Simulation summary

| Formula | Symmetry | Case | Theory | Remark | Result | lab value |
|---|---|---|---|---|---|---|
| Mg2BrI3 | Pm | sheet, 3 layers | HSEsol | - | calculated min. direct gap 4.507 eV | - |
| DyVO4 | I41/amd | (110) surface, 7.6 Å film | PET-OMat-S+D3(BJ) (machine-learned potential) | - | surface energy per unit area 1.02 J m⁻² | - |
| monoclinic yttrium tantalum niobium oxide (Y2TaNbO8) | #8 | vanadium on the tantalum site, substituted fraction x = 1/4 | HSE06 | - | substitution energy 2.55 eV | - |
| trigonal cesium sodium lead fluoride (CsNaPbF6) | #149 | V_F^{0}, supercell size: 27 atoms | HSE06 | - | calculated widest band gap in the vicinity of the Fermi level 2.492 eV; calculated E_LUMO − E_HOMO 1.689 eV; net μ_spin per cell 1 Bohr magnetons; highest spin moment of any atom 0.185 Bohr magnetons | - |
| TiPdAu | I4mm | (100) surface, 8.3 Å film | LDA | - | calculated band gap Eg 0.00 eV | - |
| trigonal strontium magnesium arsenide (SrMg2As2) | #164 | (11-20)-oriented surface, t_film = 4.4 Å | HSE06 | - | surface energy per unit area 0.75 J m⁻² | - |
| monoclinic cadmium tin zinc oxide (CdSn3Zn2O6) | #8 | O_i^{0}, 24 atoms per supercell, pure elements as reference | rVV10 | - | defect formation enthalpy ΔHf -0.96 eV | - |
| orthorhombic silver palladium indium antimonide (Ag3Pd3InSb) | #44 | - | HSE06 | doubtful: the cell and its end members may not have kept one structure | Ag6InSb–Pd6InSb mixing energy (I4/mmm endmembers as reference) -80.27 meV atom⁻¹ | - |
| tetragonal uranium cobalt arsenide (UCoAs2) | #129 | (100)-oriented surface, t_film = 3.9 Å | r²SCAN | doubtful: it includes the strain energy of another functional's geometry | surface energy per unit area 1.14 J m⁻² | - |
| cubic tantalum boride (TaB) | #225 | - | PBEsol | - | density of electronic states g(E) within roughly 0.4 eV on either side of the Fermi level 0.201 states/eV per atom | - |
| hexagonal indium gallium sulfide (InGaS3) | #169 | vanadium on the gallium site, substituted fraction x = 1/6 | HSE06 | - | calculated widest band gap in the vicinity of the Fermi level 2.442 eV; calculated E_LUMO − E_HOMO 2.442 eV; net μ_spin per cell 2 Bohr magnetons; highest spin moment of any atom 1.872 Bohr magnetons | undoped InGaS3 (P61): band gap = 2.73 eV (imaging spectroscopic ellipsometry) |
| tetragonal intermetallic Ti2FePt(110) surface | #123 | t_film = 4.0 Å | PBEsol | - | vacuum work function 4.36 eV | - |
| tetragonal sodium tantalum sulfide (Na3TaS4) | #121 | Ca_Na (site 1 of 2), substituted fraction x = 1/15 | r2SCAN+D3(BJ)-ATM | - | net μ_spin per cell 1 Bohr magnetons; highest spin moment of any atom 0.126 Bohr magnetons | - |
| orthorhombic tungsten molybdenum vanadium selenide (W2MoVSe8) | #25 | v_W^{0} (site 1 of 2), 24 atoms per supercell, pure elements as reference | HSE06 | doubtful: it includes the strain energy of another functional's geometry | defect formation enthalpy ΔHf 5.69 eV | - |
| ScAgTe2 | R3m | (11-20) surface, 6.3 Å film | HISS+SOC | - | ionization energy 5.86 eV | - |
| Nb3Au | Pm-3n | V substituting for Nb, 16.7% V | LDA | - | density of electronic states g(E) within roughly 0.4 eV on either side of the Fermi level 1.218 states/eV per atom; DOS spin polarization near EF 4.11 %; net μ_spin per cell 1.154 Bohr magnetons; highest spin moment of any atom 0.644 Bohr magnetons | - |
| monoclinic Y5AgSe3S | #8 | - | r²SCAN | - | enthalpy of formation -1.73 eV atom⁻¹ | - |
| tetragonal intermetallic La2RhAgBi4 | #115 | V_Bi^{0} (site 1 of 3), supercell size: 32 atoms | vdW-DF-cx | - | density of electronic states g(E) within roughly 0.4 eV on either side of the Fermi level 0.645 states/eV per atom | - |
| monoclinic magnesium hafnium titanium nitride (Mg3Hf2TiN6) | #12 | (100)-oriented surface, t_film = 6.6 Å | HSEsol | - | calculated min. direct gap 1.846 eV | - |
| orthorhombic intermetallic AgCu4AuSn2 | #38 | Zn_Ag, substituted fraction x = 1/4 | r²SCAN | - | density of electronic states g(E) within roughly 0.4 eV on either side of the Fermi level 0.249 states/eV per atom | - |
| tetragonal neptunium iridium silicide (NpIr2Si2) | #129 | V_Ir^{0} (5-fold site), supercell size: 40 atoms | PBEsol | not the ground state | density of electronic states g(E) within roughly 0.4 eV on either side of the Fermi level 1.654 states/eV per atom; DOS spin polarization near EF 67.44 %; net μ_spin per cell 28.1 Bohr magnetons; highest spin moment of any atom 3.354 Bohr magnetons | - |
| rhombohedral intermetallic BaRhZn2(11-20) surface | #160 | t_film = 6.5 Å | PBEsol | - | surface energy per unit area 0.87 J m⁻² | - |
| orthorhombic intermetallic RuPt5 | #38 | - | SevenNet-0 (machine-learned potential) | - | G_VRH 42.86 GPa; aggregate Young's modulus Y (VRH) 121.4 GPa; Γ-point frequency of the computational cell's topmost phonon branch 160.3 cm-1; isotropic Poisson ratio (VRH) 0.416; longitudinal wave velocity of the polycrystalline aggregate 3.939 km/s; polycrystalline transverse sound velocity 1.491 km/s | - |
| tetragonal intermetallic Y8Hf8Zn15Cd | #107 | - | r²SCAN | - | density of electronic states g(E) within roughly 0.4 eV on either side of the Fermi level 0.624 states/eV per atom | - |